{"compound": "Cu3 Ir4 Pb2", "space_group": "P-3m1", "method": "rVV10", "volume [Å³/atom]": 17}
{"compound": "Au2 Pt3", "space_group": "R-3m", "system": "under +1.5% shear between [11-20] and [0001]", "method": "PBEsol", "remark": "without LO-TO splitting", "top optical phonon [cm-1]": 175}
{"compound": "NiAs-type BeTe", "space_group": "P63/mmc", "method": "PET-OMat-S (machine-learned potential)", "energy relative to the zinc blende structure [meV/atom]": 518.2}
{"compound": "As1 I1 Te1", "space_group": "P63mc", "method": "HSE06+D3", "lowest optical phonon at the zone centre (negative if imaginary) [cm⁻¹]": 16.81}
{"compound": "In1 Mg1 Pd1 Ti1", "space_group": "F-43m", "system": "keeping the MgScPdIn lattice", "method": "HSE06", "calculated band gap [eV]": 0.0}
{"compound": "Hf5 Si1", "space_group": "R32", "method": "HSE06", "volume [Å³/atom]": 21}
{"compound": "Ba2 Cu1 P2 Pd1", "space_group": "P-6m2", "method": "LDA", "density of states within about 0.2 eV of the Fermi level [states/eV per atom]": 0.326}
{"compound": "La2 N1 Ni2 O3", "space_group": "Fmmm", "method": "HSE06", "energy of formation [eV/atom]": -2.0}
{"compound": "tetragonal scheelite BiVO4", "space_group": "I41/a", "system": "uniaxial [001] strain of +1%", "method": "LDA", "volume [Å³/atom]": 12, "lab value": "unstrained BiVO4 (Pbcn): volume = 13.51 Å³/atom (diffraction)"}
{"compound": "Ba4Hg", "space_group": "I4/m", "method": "PBEsol", "density of states within about 0.2 eV of the Fermi level [states/eV per atom]": 1.212}
{"compound": "Au4Cu", "space_group": "I4/mmm", "method": "optB88-vdW", "density of states within about 0.2 eV of the Fermi level [states/eV per atom]": 0.293}
{"compound": "Al2 Si1 Sn1 Sr1", "space_group": "I4mm", "method": "HSE06", "remark": "doubtful: it relaxed to a cell whose proportions differ from the given one's by over 8%", "calculated band gap [eV]": 0.0}
{"compound": "AuAl", "space_group": "P63/mmc", "method": "LAK", "energy of formation [eV/atom]": -0.2, "lab value": "AuAl (β): formation enthalpy = -0.401 eV/atom"}
{"compound": "Pd1 Pt3 V2", "space_group": "Pmm2", "method": "vdW-DF-cx", "energy of formation [eV/atom]": -0.5}
{"compound": "I1 Mg1 S2 Sb1", "space_group": "C2/m", "method": "r2SCAN", "volume [Å³/atom]": 26}
{"compound": "NaLiAl2Te4", "space_group": "I-4", "method": "TASK", "calculated smallest direct gap [eV]": 3.962}
{"compound": "TiPtGa", "space_group": "P63/mmc", "method": "BEEF-vdW", "energy of formation [eV/atom]": -0.8}
{"compound": "Al4 N1 P3", "space_group": "R3m", "method": "optB88-vdW", "volume [Å³/atom]": 18}
{"compound": "As2 Cd1 P2 Zn1", "space_group": "P1", "method": "GAM", "volume [Å³/atom]": 24}
{"compound": "Hg2 S1 Se3 Te2", "space_group": "Cm", "system": "(001)-plane biaxial strain: -1.5%", "method": "rVV10", "lowest optical phonon at the zone centre (negative if imaginary) [cm⁻¹]": 11.44}
{"compound": "Ti4V2CN", "space_group": "P-3m1", "method": "r2SCAN", "density of states within about 0.2 eV of the Fermi level [states/eV per atom]": 1.055}
{"compound": "AuPdSn", "space_group": "F-43m", "method": "N12", "density of states within about 0.2 eV of the Fermi level [states/eV per atom]": 0.473, "mean Fermi velocity [10⁵ m/s]": 9.188}
{"compound": "Br1 Cs1 F2", "space_group": "Pnnm", "system": "(010)-plane biaxial strain: +0.5%", "method": "r2SCAN", "calculated band gap [eV]": 3.9}
{"compound": "Ta3NbAs4Se4", "space_group": "Pm", "method": "MACE-MPA-0 (machine-learned potential)", "remark": "doubtful: it relaxed to a cell whose proportions differ from the given one's by over 8%", "lowest optical phonon at the zone centre (negative if imaginary) [cm⁻¹]": 56.66}
{"compound": "Mg2HfO4", "space_group": "C2/m", "method": "Hartree-Fock+SOC", "calculated smallest direct gap [eV]": 13.71}
{"compound": "PdF3", "space_group": "R-3c", "method": "HSE06", "density of states within about 0.2 eV of the Fermi level [states/eV per atom]": 0.352}
{"compound": "Al1 Fe2 Zr2", "space_group": "Immm", "method": "HSE06", "energy of formation [eV/atom]": 0.2}
{"compound": "Cu1 V7", "space_group": "Im-3m", "method": "MACE-MPA-0 (machine-learned potential)", "remark": "without LO-TO splitting", "top optical phonon [cm-1]": 249}
{"compound": "Lu2BrClI4", "space_group": "Pm", "method": "rVV10", "bulk modulus [GPa]": 17}
{"compound": "LaB2C2", "space_group": "I4/mcm", "method": "PBEsol", "volume [Å³/atom]": 11, "lab value": "LaB2C2 (P4/mbm): volume = 11.55 Å³/atom (diffraction)"}
{"compound": "zinc-blende SiGe", "space_group": "F-43m", "system": "+0.5% uniaxial strain along [110]", "method": "GFN1-xTB (tight binding)", "energy relative to the unstrained cell [meV/atom]": 0.153, "uniaxial stress, positive in tension [GPa]": 0.519}
{"compound": "In2 Ni1 Pd1", "space_group": "Fm-3m", "method": "BEEF-vdW", "bulk modulus [GPa]": 103}